TaNbMo in I4mm / revPBE / average DOS within approximately ±0.2 eV of the Fermi level: 0.875 states/eV per atom / ⟨vF⟩: 5.316 10⁵ m/s
B2 RhAl in Pm-3m / GGA-PBEsol / volume per atom: 13.1 Å3/atom
Li in Im-3m, -4.5% biaxial strain in the (001) plane / WC / average DOS within approximately ±0.2 eV of the Fermi level: 0.486 states/eV per atom / ⟨vF⟩: 8.210 10⁵ m/s / polarization-averaged intraband plasma energy: 6.722 eV / in-plane Drude plasma frequency: 6.738 eV / ωp ∥ c: 6.691 eV / ρ0λ averaged over transport directions: 9.377 10⁻¹⁶ Ω m² [expt.: unstrained Li (Im-3m): plasma energy 6.4 eV (by fitting optical data)]
zinc-blende BP in F-43m, at p = 8 GPa / PBE+D4 / calculated band gap: 1.26 eV [expt.: BP (F-43m) at ambient pressure: band gap 2.1 eV (indirect)]
NbSiC₂ in P3m1 / GGA-PBEsol (remark: without LO-TO splitting) / highest-frequency Γ mode without LO–TO splitting: 713 cm-1
KICl2 in R-3m / GGA-PBEsol / frequency of the lowest Γ-point optical mode (negative values denote imaginary frequencies): 18.72 cm-1 / average ε∞: 3.507 / mean long-wavelength refractive index: 1.873 / extraordinary minus ordinary refractive index: 0.526
3C-SiC / GLLB-SC / electron effective mass: 0.30 m₀ [expt.: electron mass 0.31 m_e (zincblende)]
zinc-blende ZnS, -2.4% [111] uniaxial strain, lateral dimensions fixed / GW (G0W0@PBEsol) / calculated band gap: 3.38 eV [expt.: unstrained ZnS (sphalerite, F-43m): band gap 3.6 eV (at Γ)]